Calculated properties

Task: estimate the SevenNet-l3i5 (machine-learned potential) result for InAs ((110) in-plane biaxial strain of +1%) (remark: without LO-TO splitting).
Answer: highest phonon wavenumber at q = 0 (without LO–TO splitting) 196 cm^-1
When unstrained InAs (zinc blende, F-43m) is measured, the highest zone-centre phonon is 217.3 cm⁻¹ (300 K, Raman).

Q: What does DFT (PBE) give for orthorhombic La$_4$N$_2$S$_3$ (Pnnm)?
A: The volume is 24 Å3/atom.

Task: estimate the r2SCAN meta-GGA result for AgCuIn4 (I422) (+3% uniaxial strain along [001]).
Answer: softest optical mode frequency at q = 0 (negative if unstable) 58.51 cm^-1

Q: What does DFT (PBE) give for cubic Sc$_6$Y$_2$CN (Fm$\bar{3}$m)?
A: The N(E) within ~0.2 eV of E$_F$ is 1.774 states/eV per atom, the VRH shear modulus G is 23.06 GPa, the Hill-averaged Young's modulus is 62.73 GPa, the C11 is 97.79 GPa, the C12 is 63.29 GPa and the C44 is 28.01 GPa.